Crystal, Symmetry, System, Theory, Result, expt.
rhombohedral ZnSnF6, "R-3, No. 148", +1.5% (0001) biaxial strain, DD-RSH-CAM, calculated smallest direct gap 10.77 eV, -
monoclinic HfS3, "P2_1/m, No. 11", -3% strain applied along the [010] axis, DD-PBE0, calculated smallest direct gap 1.665 eV, "HfS3 (monoclinic ZrSe3-type, P21/m): smallest direct gap 2.3 eV (nanostructure, UV-vis-NIR absorption)"
rhombohedral Pb2TeBr2, "R-3m, No. 166", -, HSE, calculated smallest direct gap 2.278 eV, -
tetragonal Hg2GeTe4, "I-4, No. 82", -, HSE, calculated smallest direct gap 0.834 eV, "band gap 0.4 eV (polycrystal, Goldsmid-Sharp estimate from the measured Seebeck maximum)"
monoclinic ScHOSe, "P2_1/m, No. 11", at the lattice parameters of YHOSe, evGW@r2SCAN, calculated smallest direct gap 4.548 eV, -
rhombohedral ordered Ga0.5Al0.5N, "R-3m, No. 166", at a pressure of 1.5 GPa, GLLB-SC, calculated smallest direct gap 4.866 eV, -
trigonal BaSn2Te3, "P-3m1, No. 164", -, GLLB-SC, calculated smallest direct gap 1.377 eV, -
ZnTlAlSe3Te, P1, "-1.5% biaxial strain in the (001) plane, other dimensions held", HSE, "calculated smallest direct gap 1.320 eV; energy relative to the unstrained cell 3.326 meV/atom; mean in-plane stress, positive in tension -1.321 GPa", -
CsRbCaH4, I4mm, +4.5% shear strain between [100] and [001], DFT-LDA, calculated smallest direct gap 2.749 eV, -
anosovite-type Ta3N5, -, +2.25% (010) biaxial strain, HISS+SOC, calculated smallest direct gap 2.973 eV, -
monoclinic Sc2Ti2O7, "C2/m, No. 12", at the lattice parameters of Sc2Si2O7, r²SCAN, calculated smallest direct gap 4.213 eV, -
3C-SiC, F-43m, +0.75% shear strain between [110] and [001], DD-PBE0, calculated smallest direct gap 5.670 eV, "unstrained SiC (3C, F-43m): smallest direct gap 6.0 eV (298 K)"
tetragonal ordered Mg0.4Zn0.6O, "I4/mmm, No. 139", -, TASK, calculated smallest direct gap 4.549 eV, "Mg0.4Zn0.6O (alloy, wurtzite, P63mc): optical gap 4.35 eV (film, 298 K, approximate, excitonic absorption edge, barrier layers, optical transmittance)"
InAlGa2S6, Cm, -, HSE, calculated smallest direct gap 2.279 eV, -
BaSnTe2, R-3m, on the lattice of SrSnTe2, HSE, calculated smallest direct gap 1.714 eV, -
rhombohedral Li2NaInCl6, "R3, No. 146", "(10-10) in-plane biaxial strain of -2.4%, no out-of-plane cell relaxation", HSE, "calculated smallest direct gap 5.228 eV; energy relative to the unstrained cell 5.057 meV/atom; mean in-plane stress, positive in tension -1.606 GPa", -
Rb2SnCd2Te4, C2/m, -, HSE, calculated smallest direct gap 1.757 eV, -
InGaZnO4, R3m, +1% uniaxial strain along [0001], PBEsol0, calculated smallest direct gap 3.577 eV, "unstrained InGaZnO4 (R-3m): band gap 3.27 eV (powder, optical gap)"
rhombohedral Ba3Sb2O8, "R-3m, No. 166", -, DSH, calculated smallest direct gap 6.460 eV, -
orthorhombic FrK3Cl4, "Cmmm, No. 65", -, HSE, calculated smallest direct gap 5.919 eV, -
trigonal MgCdSSe, "P3m1, No. 156", +3% (0001) biaxial strain, HSE, calculated smallest direct gap 2.315 eV, -
SrAl2Te4, P4/nbm, -1% biaxial strain in the (110) plane, HSE, calculated smallest direct gap 2.113 eV, -
GeSn2S3Se3, R3, -, HSE06+D3(BJ), calculated smallest direct gap 1.638 eV, -
ZnPb2HgS4, P-42m, on the lattice of ZnCd2HgS4, HSE, calculated smallest direct gap 1.587 eV, -
cubic Rb2SeI6, "Fm-3m, No. 225", -, HSEsol, calculated smallest direct gap 1.836 eV, -
Zn5Se3STe, Cm, "+2% biaxial strain in the (001) plane, other dimensions held", GW (G₀W₀@HSE06), calculated smallest direct gap 2.444 eV, -
tetragonal Al2Se5, "I4/m, No. 87", "(001) in-plane biaxial strain of +1%, no out-of-plane cell relaxation", TASK, calculated smallest direct gap 2.466 eV, -
tetragonal ordered AlAs0.5Sb0.5, "P-4m2, No. 115", -0.5% strain applied along the [110] axis, HSE, "calculated smallest direct gap 1.339 eV; energy relative to the unstrained cell 0.147 meV/atom; uniaxial stress, positive in tension -0.348 GPa", -
TiO2(B), -, -, HSE, calculated smallest direct gap 4.582 eV, "TiO2 (anatase, I41/amd): smallest direct gap 3.98 eV (experiment quoted from earlier work)"
tetragonal VF5, "P4/n, No. 85", -, evGW@r2SCAN, calculated smallest direct gap 9.827 eV, -
hexagonal ZnTe, "P6_3mc, No. 186", +4.5% strain applied along the [0001] axis, DD-RSH-CAM, calculated smallest direct gap 2.094 eV, "ZnTe (P63mc): band gap 2.3 eV (nanostructure, micro-photoluminescence of single nanowires at room temperature)"
orthorhombic PbCd4Se5, "Imm2, No. 44", "+3.6% shear, axes [100] and [010]", LMBJ, calculated smallest direct gap 2.342 eV, -